Compound; Space group; measured; Functional; Remark; Result
Ag2Ga2S3Te; C2; -; r2SCAN+D4; -; CBM effective mass 0.15 m0
aluminum gallium nitride AlGa3N4; I-42m, No. 121; AlGa3N4 (alloy, P63mc): band gap 3.95 eV (film, 106 nm, 300 K, spectroscopic ellipsometry); HSE06; -; theoretical smallest direct gap 3.620 eV
potassium cobalt selenide KCoSe2; R-3m, No. 166; -; HSE06; -; mean atomic volume 21.2 Å^3/atom
Li2TeSeO6F2; Cm, No. 8; -; rVV10; doubtful; reciprocal of the direction-averaged inverse hole effective mass 5.633 m0
thallium magnesium scandium chloride TlMgScCl6; P312, No. 149; -; PBEsol; -; static dielectric constant 9.4
strontium lutetium copper sulfide SrLuCuS3; Cmcm, No. 63; -; PBEsol; -; Debye temperature derived from elastic moduli 251.1 K
C40 NbSi2; P6_422, No. 181; -; r2SCAN; without LO-TO splitting; top zone-centre optical mode 397 1/cm
Ba2AsTaO6; Fm-3m, No. 225; -; LDA; -; "⟨ε∞⟩ 6.165; orientationally averaged refractive index in the long-wavelength limit 2.483; ne − no 0.000"
ZrRhPtIn intermetallic; I-4m2, No. 119; -; LDA; -; enthalpy of formation -0.81 eV/atom
nickel molybdenum selenide NiMo3Se8; R-3, No. 148; -; MACE-MPA-0 (machine-learned potential); without LO-TO splitting; top zone-centre optical mode 174 1/cm
MoTi2SiC4; P3m1, No. 156; -; PET-OMat-S (machine-learned potential); -; "polycrystalline shear modulus in the Voigt-Reuss-Hill approximation 51.76 GPa; VRH Young's modulus 141.5 GPa; elastic constant C11 253.0 GPa; elastic constant C12 107.9 GPa; elastic constant C13 162.5 GPa; elastic constant C33 225.5 GPa"
SnGeHfO6; P312, No. 149; -; LDA; -; theoretical E_gap 1.78 eV